Calculated properties

| formula | symmetry | theory | formation energy [eV per atom] | experiment |
|---|---|---|---|---|
| Ba3GeTc2O9 | P4/mmm | DFT (r2SCAN) | -2.37 | - |
| Li₃GdSb₂ | P-3m1 | DFT-PBE | -0.85 | - |
| Cs₃YF₆ | I4/mmm | DFT (r2SCAN) | -3.49 | - |
| Cs₂UO₄ | I4/mmm | DFT-PBE | -2.62 | formation enthalpy = -2.8546 eV/atom (single crystal, 298.15 K, weighted average of three determinations, solution calorimetry) |
| double perovskite Ca₂CrMoO₆ | - | DFT (r2SCAN) | -2.76 | - |
| FeSc₂S₄ | Fd-3m | DFT (r2SCAN) | -1.70 | - |
| orthorhombic KNbO₃ | - | DFT (r2SCAN) | -2.78 | formation enthalpy = -1336 kJ/mol, or -2.769 eV/atom (orthorhombic perovskite, powder, 298 K, oxide melt solution calorimetry with thermochemical cycle) |
| Ag₃AuBr₆ | P2/m | HSEsol | -0.30 | - |